According to PBEsol, MnO6Sr2W [P21/c] (under biaxial strain of +1.6% in the (100) plane) (remark: not the ground state) has an atomic volume of 12.9 Å³ per atom. In the lab, unstrained MnO6Sr2W (P21/c) shows a volume of 12.92 Å³/atom (diffraction).
At the r2SCAN level, Ti2ZrGeO8 [I-42m] shows an atomic volume of 10.2 Å³ per atom.
At the r2SCAN level, FeZr2Ga2 [P4/mbm] shows an atomic volume of 17.7 Å³ per atom.
According to SevenNet-0 (machine-learned potential), CHf4O [I41md] has an atomic volume of 15.9 Å³ per atom.
At the LDA level, MoRu2Ni [P4/mmm] shows an atomic volume of 12.7 Å³ per atom.
At the SevenNet-0+D3(BJ) (machine-learned potential) level, S2SeTeZn4 [P3m1] (+2% [0001] uniaxial strain) shows an atomic volume of 22.6 Å³ per atom.
At the r2SCAN level, PdSi [P63/mmc] (under an applied pressure of 3 GPa) shows an atomic volume of 15.4 Å³ per atom. Experimentally, PdSi (Pnma) at ambient pressure has a volume of 14.65 Å³/atom (diffraction).
At the LDA level, K2Na2PoTe [P4/nmm] shows an atomic volume of 33.2 Å³ per atom.
According to HSE06, Hf4Zn2Ga5 [P2/m] has an atomic volume of 17.6 Å³ per atom.
According to AM05, ordered Cd0.75Hg0.25S [R3m] (under biaxial strain of +3% in the (11-20) plane) has an atomic volume of 25.6 Å³ per atom.
At the MACE-MPA-0 (machine-learned potential) level, MgZrF6 [Fm-3m] shows an atomic volume of 16.6 Å³ per atom.
At the LDA level, CoMn5 [Cmmm] (remark: doubtful) shows an atomic volume of 10.0 Å³ per atom.
According to PBEsol, BiBr6InRb2 [Fm-3m] has an atomic volume of 39.2 Å³ per atom.
According to optPBE-vdW, In5GaAs2Sb4 [Cm] (-0.5% biaxial strain in the (010) plane) has an atomic volume of 33.3 Å³ per atom.
According to PBEsol, SZn [P63mc] (under an applied pressure of 10 GPa) has an atomic volume of 17.4 Å³ per atom. In the lab, SZn (4-layer polytype, P63mc) at ambient pressure shows a volume of 19.81 Å³/atom (diffraction).
According to BEEF-vdW, Bi4Se3Te3 [R3m] (+2.4% uniaxial strain along [11-20]) has an atomic volume of 34.6 Å³ per atom.